Simulation summary

B2 LaAg / r²SCAN+rVV10 / lattice constant a: 3.791 Å [expt.: a = 3.814 Å (CsCl type, polycrystal, 298 K, X-ray diffraction)]
Sn₄As₃ in No. 166 / rVV10 / lattice constant a: 4.197 Å / lattice constant c: 37.338 Å [expt.: a = 4.087, c = 36.045 Å (X-ray diffraction)]